| Formula | Symmetry | Case | Theory | Volume [Å³ per atom] | observed |
|---|---|---|---|---|---|
| Ti5Ni3 | P4/mmm | (001) biaxial strain, ε = -2.4% | DFT (PBEsol) | 13.7 | - |
| GeSiO4 | P-42_1m | (100) biaxial strain, ε = +0.8% | rigid-ion Morse (force field) | 9.0 | - |
| La2NiSb | Pnma | -2% uniaxial deformation along [001] | PET-OMat-S (machine-learned potential) | 27.6 | - |
| PdPb | Pnma | - | PET-OMat-S (machine-learned potential) | 21.9 | - |
| YGa | Cmcm | -1% uniaxial deformation along [100] | hybrid DFT (HSE06) | 24.0 | unstrained YGa (Cmcm): volume 23.79 Å³/atom (diffraction) |
| RbZn4As3 | P4/mmm | +1% biaxial strain in the (001) plane | DFT (LDA) | 20.9 | unstrained RbZn4As3 (P4/mmm): volume 22.52 Å³/atom (200 K, diffraction) |
| Cr3Si-type Nb3Si | - | (001) biaxial strain, ε = -1.5% | PET-OMat-S (machine-learned potential) | 16.6 | unstrained Nb3Si (Pm-3m): volume 18.79 Å³/atom (diffraction) |
| B7N3P3As | Imm2 | under an applied pressure of 12 GPa | PET-OMat-S (machine-learned potential) | 8.9 | - |
| Mg2YBiO6 | R3 | - | rSCAN | 12.1 | - |
| Nb3Ru3Ge2Si | P31m | - | PET-OMat-S (machine-learned potential) | 15.4 | - |
| In3Al2As2Sb3 | R3m | (0001) biaxial strain, ε = -1% | DFT (r2SCAN) | 29.6 | - |
| Ta5Ti3 | Im-3m | - | optB86b-vdW | 17.4 | - |
| InGa6As3Sb4 | R3m | (0001) biaxial strain, ε = -1% | SevenNet-l3i5+D3(BJ) (machine-learned potential) | 26.3 | - |
| FePt2Ga | I4/mmm | -2% uniaxial deformation along [001] | WC | 14.0 | - |
| Ti3Mo4 | I4/mmm | - | DFT (r2SCAN) | 16.0 | - |
| NaCuIn2Se2Te2 | C2 | - | PET-OMAD-S+D3(BJ) (machine-learned potential) | 28.5 | - |